{"compound": "platinum", "method": "PBE", "volume [Å³ per atom]": 15.7, "lab value": "volume = 15.09 Å³/atom (diffraction)"}
{"compound": "ScAu2", "space_group": "No. 227", "method": "PBEsol", "density [g/cm³]": 12.85, "mean distance to the nearest neighbour [Å]": 2.873, "lattice constant a [Å]": 7.684, "mean distance from the Au site to its 6 nearest neighbours [Å]": 2.717}
{"compound": "ordered AlAs0.25Sb0.75", "space_group": "No. 38", "method": "PBEsol+D3", "electron effective mass [electron masses]": 0.13}
{"compound": "wurtzite gallium(III) antimonide", "space_group": "No. 186", "method": "AM05", "elastic constant C44 [GPa]": 25.53, "Poisson's ratio (Hill average)": 0.240, "Vickers hardness (empirical estimate) [GPa]": 4.702, "longitudinal speed of sound in a polycrystal [km/s]": 4.094, "transverse speed of sound in a polycrystal [km/s]": 2.393, "elastic Debye temperature [K]": 256.5, "lab value": "GaSb (F-43m): Knoop hardness = 4.5 GPa, longitudinal speed of sound = 4.3 km/s, transverse speed of sound = 2.52 km/s, Debye temperature = 266 K; GaSb (sphalerite, F-43m): Poisson's ratio = 0.3"}
{"compound": "ordered AlP0.5Sb0.5", "space_group": "No. 166", "method": "LDA", "remark": "doubtful", "mean Fermi velocity [10⁵ m/s]": 9.875}
{"compound": "RuNbN2", "space_group": "No. 156", "system": "under 9 GPa pressure", "method": "PBE", "change in volume [%]": -3.688}
{"compound": "ordered Ga0.5Al0.5P", "space_group": "No. 156", "system": "-1.2% equibiaxial strain in (11-20)", "method": "SevenNet-l3i5 (machine-learned potential)", "energy relative to the unstrained cell [meV/atom]": 2.987, "mean in-plane stress, positive in tension [GPa]": -1.927}
{"compound": "AgAlO2", "space_group": "R3m", "method": "PBE", "electron effective mass [electron masses]": 0.31}